DFT results

PBE predicts that ordered Si0.5Ge0.25Sn0.25 in R3m, #160 has an a of 4.113 Å and a length of lattice vector c of 20.34 Å. PBE predicts that a freestanding sheet of ordered GaSe0.5S0.5 has an a of 3.723 Å, a mean NN distance of 2.428 Å, a thickness between the outermost atoms of 4.722 Å and a mean nearest-neighbour (NN) distance of gallium for a coordination number of 4 of 2.438 Å. PBE predicts that InAg in P-6m2, #187 has an a of 3.260 Å, a length of lattice vector c of 4.655 Å, a crystallographic density D_x of 8.629 g cm⁻³, a mean NN distance of 2.994 Å and a mean nearest-neighbour (NN) distance of indium for a coordination number of 12 of 3.127 Å. PBE gives Sr4Sn2BiSbP4 in Fmm2 an a of 8.856 Å, a unit-cell parameter b of 8.868 Å and a length of lattice vector c of 18.07 Å. PBE predicts that TiOHCl in Pmm2, #25 has an a of 3.038 Å, a unit-cell parameter b of 3.079 Å and a length of lattice vector c of 5.549 Å. PBEsol predicts that metallic lead (Pb) in Fm-3m, #225 has an a of 4.933 Å, a crystallographic density D_x of 11.46 g cm⁻³, a mean NN distance of 3.488 Å and a minimum nearest-neighbour distance of 3.488 Å. As measured, it has a = 4.94 Å (fcc, 293 K) and a density of 11.337 g/cm³ (289 K, specific gravity 60/60 F). PBE gives sulfur substituting for chlorine in a sheet of scandium(III) chloride (ScCl3) (1/24 substitution) an a of 6.475 Å, a thickness between the outermost atoms of 3.049 Å, a doped-site bond distance d_avg, averaged over the 2 nearest neighbours of 2.565 Å and an areal strain based on area per atom of -0.166 %. LDA predicts that Ti2CoCu in P21/m has an a of 6.106 Å, a unit-cell parameter b of 3.012 Å, a length of lattice vector c of 6.416 Å, a crystallographic density D_x of 6.975 g cm⁻³, a mean NN distance of 2.396 Å and a β (conventional cell) of 118.3 degrees. r2SCAN gives tin(IV) sulfide (SnS2) in I4_1/amd, #141 an a of 7.379 Å and a length of lattice vector c of 10.43 Å. LDA gives ordered Ga0.5Al0.5N in P3m1, #156 an a of 3.124 Å and a length of lattice vector c of 5.061 Å. r2SCAN predicts that S substituting for As (next to 3 Al and 1 In) in In3Al2P2As3 in Cm (11.1% S) has an a of 13.80 Å, a unit-cell parameter b of 4.116 Å, a length of lattice vector c of 10.06 Å, a doped-site bond distance d_avg, averaged over the 4 nearest neighbours of 2.539 Å and a per-atom volume change ΔV/V_0 of -0.049 %. PBE predicts that CsCl-type RuHf has an a of 3.241 Å, a crystallographic density D_x of 13.63 g cm⁻³, a mean NN distance of 2.807 Å and a mean nearest-neighbour (NN) distance of hafnium for a coordination number of 8 of 2.807 Å. In experiments on it, a = 3.233 Å (diffraction).